C6 Nb5 Ta1 (P$\bar{6}$, hexagonal); GGA-PBEsol; bulk modulus: 262 GPa
Au3Ag2In (P-6m2); HSE; bulk modulus: 99 GPa
Ag2 Al3 Cu1 (Pm, monoclinic); PET-OMat-S (machine-learned potential); bulk modulus: 94 GPa
Ag1 Cu7 P4 (P$\bar{4}$3m, cubic); GGA-PBEsol; bulk modulus: 134 GPa
Al2 Cu2 Pd1 Pt1 Ti2 (P$\bar{4}$m2, tetragonal); GGA-PBEsol; bulk modulus: 170 GPa
Li$_{3}$PSe$_{4}$ (lithium tetraselenophosphate) (I$\bar{4}$2m, tetragonal); LDA+U; bulk modulus: 32 GPa
SnCd2Te3 (Ama2); r²SCAN; bulk modulus: 48 GPa
Al1 N2 Nb2 V1 (Imm2, orthorhombic); PET-OMat-S (machine-learned potential); bulk modulus: 197 GPa
Mo1 Ni3 (P6$_{3}$/mmc, hexagonal); SevenNet-0 (machine-learned potential); bulk modulus: 210 GPa
Ag2 S4 Sc1 Y1 (Cmm2, orthorhombic); PET-MAD-S 1.6 (machine-learned potential); bulk modulus: 70 GPa
Hg3 Mg1 S1 Se1 Te2 (Pm, monoclinic); GGA-PBEsol; bulk modulus: 45 GPa
Be1 Mg1 Se2 (I$\bar{4}$2d, tetragonal); PET-MAD-S 1.6+D3(BJ) (machine-learned potential); bulk modulus: 61 GPa
Sc1 Se3 Y1 (P2$_{1}$/m, monoclinic); GGA-PBEsol; bulk modulus: 36 GPa
cubic BaNbO$_{3}$, under 15 GPa; PET-OMAD-S (machine-learned potential); bulk modulus: 245 GPa
Y4PbGe7 (Cm); GGA-PBEsol; bulk modulus: 74 GPa
δ′-niobium nitride; PET-OMAD-S (machine-learned potential); bulk modulus: 294 GPa; vs experiment: NbN (hexagonal epsilon-NbN, P63/mmc): bulk modulus = 373.3 GPa (ceramic, 300 K, ultrasonic interferometry)